Q: What does PBEsol give for SrSnO3 (Imma)?
A: The mean atomic volume is 13.3 A^3/atom.
Experimentally, SrSnO3 (Pnma) has a volume of 13.07 Å³/atom (diffraction).

Task: estimate the PET-OMat-S+D3(BJ) (machine-learned potential) result for HfSnSe4 (C2).
Answer: mean atomic volume 29.8 A^3/atom

Q: What does PBE give for CsGaS2-mC16?
A: The mean atomic volume is 33.2 A^3/atom.
When CsGaS2 (C2/c) is measured, the volume is 30.83 Å³/atom (diffraction).

Task: estimate the PET-OMAD-S (machine-learned potential) result for PtCu6 (C2/m).
Answer: mean atomic volume 12.0 A^3/atom

Task: estimate the PBE+D3(BJ) result for Bi2Sb4Te9 (C2/m).
Answer: mean atomic volume 32.2 A^3/atom

Task: estimate the PET-OMat-S (machine-learned potential) result for K2WBr6 (Fm-3m).
Answer: mean atomic volume 33.5 A^3/atom

Task: estimate the PET-OMat-S (machine-learned potential) result for ordered Zr0.5Hf0.5GeSi (C2).
Answer: mean atomic volume 17.3 A^3/atom

Task: estimate the Stillinger-Weber (force field) result for ordered Hg0.4Zn0.6Te0.6Se0.4 (Cm).
Answer: mean atomic volume 28.0 A^3/atom

Q: What does PBEsol give for GeSiN2O (Cc)?
A: The mean atomic volume is 12.9 A^3/atom.

Task: estimate the PET-OMat-S (machine-learned potential) result for PdPt3 (Pm-3m).
Answer: mean atomic volume 15.5 A^3/atom

Q: What does PBEsol give for layered LiMoO2 (R-3m)?
A: The mean atomic volume is 8.8 A^3/atom.

Q: What does MACE-MPA-0 (machine-learned potential) give for anti-CdI2-type Ag2O?
A: The mean atomic volume is 14.5 A^3/atom.
As measured, Ag2O (Pn-3m) has a volume of 17.98 Å³/atom (diffraction).

Q: What does PBE+D3(BJ) give for Pt2TeSe3 (P2/m)?
A: The mean atomic volume is 20.9 A^3/atom.

Task: estimate the PBE result for ordered PbTe0.25S0.75 (Pm-3m).
Answer: mean atomic volume 29.9 A^3/atom

Q: What does PBEsol give for CuNi3 (Pm-3m)?
A: The mean atomic volume is 10.6 A^3/atom.

Task: estimate the rigid-ion Morse (force field) result for SnGe2O6 (C2).
Answer: mean atomic volume 18.2 A^3/atom